Computed values

Hf₃Al₃C₅ (P6₃/mmc) ((0001) biaxial strain, ε∥ = +2%, ε⊥ = 0) was studied in optB88-vdW, where its density of states within about 0.4 eV of the Fermi level equals 0.088 states/eV per atom.
SrGeO3 (R32) was studied in PBE+D3 (remark: doubtful: it includes the strain energy of another functional's geometry), where its formation energy equals -2.05 eV/atom.
RuSe2 (Pnnm) (on the lattice of FeSe2) was studied in DFT-PBEsol, where its calculated smallest direct gap equals 1.170 eV.
trirutile-type Li₂TiF₆ was studied in DFT-PBE, where its lattice constant a equals 4.719 Å, its lattice constant c equals 9.059 Å, its density equals 2.894 g/cm³, its mean distance to the nearest neighbour equals 1.926 Å, its shortest distance from Li to its first shell of neighbours equals 2.048 Å and its longest distance from Li to its first shell of neighbours equals 2.120 Å. In the lab, it shows a = 4.63, c = 8.935 Å (diffraction).
InAs (Immm) (fixed InSb cell) was studied in DFT-PBEsol, where its mean distance to the nearest neighbour equals 3.006 Å and its mean distance from the As site to its 8 nearest neighbours equals 3.152 Å.
Within DFT-PBE, NaSrIn₃P₄ (P4̄3m) is found to have a Poisson's ratio (Hill average) of 0.362, a longitudinal speed of sound in a polycrystal of 4.050 km/s, a transverse speed of sound in a polycrystal of 1.881 km/s and an elastic Debye temperature of 206.8 K.
MnFe₂PdB₂ (Cmm2) ((100) biaxial strain, ε = +2%) was studied in PET-OMat-S (machine-learned potential), where its volume equals 10.1 Å³/atom.
A sheet of Ba3SnO4 (+1% uniaxial strain along a shortest lattice vector) was studied in HSE06@PBE (remark: doubtful), where its electron affinity equals 2.94 eV.
Ge3Si5 (Cmm2) (-0.8% uniaxial strain along [010]) was studied in DFT-r2SCAN, where its lattice constant a equals 7.804 Å, its lattice constant b equals 7.745 Å, its lattice constant c equals 5.532 Å, its density equals 3.559 g/cm³, its mean distance to the nearest neighbour equals 2.371 Å and its shortest distance from Si to its first shell of neighbours equals 2.357 Å.
B2 NiAl was studied in DFT (LDA) (remark: doubtful), where its mean Fermi velocity equals 7.271 10⁵ m/s.
Ge₄S₂SeTe (Pm) ((001) biaxial strain, ε = +1%) was studied in DFT (LDA), where its mean electron effective mass equals 0.24 m_e.
Within DFT-HSE06, MgGeZn₂O₄ (P3m1) (fixed MgCdZn₂O₄ cell) is found to have a calculated band gap of 1.97 eV.
Within DFT-PBEsol, Pb₂ZrTiO₆ (P4mm) ((001) biaxial strain, ε = -2.4%) (remark: without LO-TO splitting) is found to have a highest zone-center phonon frequency of 803 cm-1.
Within DFT-r2SCAN, rock-salt RbBr (Fm3̄m) is found to have a melting point of 863.0 K. As measured, it has a melting point of 682 °C (cubic).
Ni₂GaAs (Pmn2₁) was studied in DFT-r2SCAN (remark: doubtful), where its density of states at the Fermi level equals 0.369 states/eV per atom.
Within DFT-PBE, ScYTa2O8 (C2) is found to have a hole mass (harmonic mean over directions) of 2.092 m_e, a shear modulus (Hill average) of 61.29 GPa and a Young's modulus (Hill average) of 162.4 GPa.
Within DFT-PBEsol, hexagonal Laves phase Be₂Fe is found to have a density of states within about 0.4 eV of the Fermi level of 0.393 states/eV per atom, a spin polarisation near the Fermi level of -11.34 % and a largest spin moment on one atom of 1.824 μB.
Hf₂VNiSi₄ (Pm) was studied in DFT-r2SCAN, where its density of states within about 0.2 eV of the Fermi level equals 0.520 states/eV per atom.
PtTe (P6₃/mmc) was studied in optB86b-vdW (remark: doubtful: it includes the strain energy of another functional's geometry), where its formation energy equals -0.16 eV/atom.
Within PW91, beta-Sn (I41/amd) (-2% biaxial strain in the (001) plane) is found to have a volume of 28.1 Å³/atom. In experiments on unstrained Sn (I41/amd), the volume is 27.05 Å³/atom (diffraction).
A nanosheet of BiAsSe₂Te (in-plane εxx = εyy = +2%) was studied in TPSS (remark: doubtful), where its hole mass (harmonic mean over directions) equals 0.700 m_e.
Within DFT-PBEsol, SrCaNb2O6 (P4/mmm) is found to have a volume of 12.8 Å³/atom.
Within rSCAN, SnCSi₆ (P4̄2m) (+1.5% strain applied along the [001] axis) is found to have a volume of 18.8 Å³/atom.
Within DFT-r2SCAN, Cu₃TeS₃Cl (R3m) ((0001) biaxial strain, ε∥ = +3%, ε⊥ = 0) is found to have a calculated band gap of 0.72 eV.
Ti₂N₂O (Cmc2₁) ((100) biaxial strain, ε = -1%) was studied in rSCAN, where its energy relative to the unstrained cell equals 1.120 meV/atom and its mean in-plane stress, positive in tension equals -0.938 GPa.
Within DFT-PBEsol, Nb₃V₂N₅ (I4/mmm) is found to have a volume of 9.8 Å³/atom.
Within PET-MAD-S 1.6 (machine-learned potential), B₃AlP₃As (P3m1) is found to have a shear modulus (Hill average) of 93.47 GPa, a Young's modulus (Hill average) of 222.1 GPa, an elastic constant C11 of 243.4 GPa, an elastic constant C12 of 45.86 GPa, an elastic constant C13 of 41.26 GPa and an elastic constant C33 of 334.5 GPa.
Within DFT-r2SCAN, K2CdZnP2 (P-6m2) is found to have a hole mass (harmonic mean over directions) of 0.187 m_e, a shear modulus (Hill average) of 24.84 GPa, a Young's modulus (Hill average) of 60.78 GPa, an elastic constant C11 of 108.2 GPa and an elastic constant C12 of 38.35 GPa.
Within DFT-PBE, ZnSiO3 (R32) is found to have a density of 5.140 g/cm³, a mean distance to the nearest neighbour of 1.850 Å, a lattice constant a of 4.959 Å, a lattice constant c of 12.88 Å and a mean distance from the Zn site to its 6 nearest neighbours of 2.135 Å. In experiments on ZnSiO3 (ilmenite, R-3), the density is 5.253 g/cm³ (X-ray density, powder X-ray diffraction).
Within rigid-ion Morse (force field), Ba₂SrTi₃O₉ (Amm2) (remark: doubtful: this method may have relaxed the cell to another structure than the given one; without LO-TO splitting) is found to have a highest zone-center phonon frequency of 695 cm-1.
Within SevenNet-l3i5 (machine-learned potential), Ti₂CGe MAX phase (P6₃/mmc) (+3% strain applied along the [0001] axis) is found to have a volume of 13.7 Å³/atom.
akimotoite (MgSiO₃) was studied in DFT-PBE, where its lowest optical phonon at the zone centre (negative if imaginary) equals 271.0 cm⁻¹, its mean electronic relative permittivity equals 3.152 and its long-wavelength refractive index (mean over directions) equals 1.776. As measured, MgSiO3 (Pbca) has an electronic permittivity of 2.69 (along b, 60 K, polarised infrared reflectance). As measured, MgSiO3 (clinoenstatite) has a refractive index of 1.654 (at 589 nm, single value for biaxial crystal).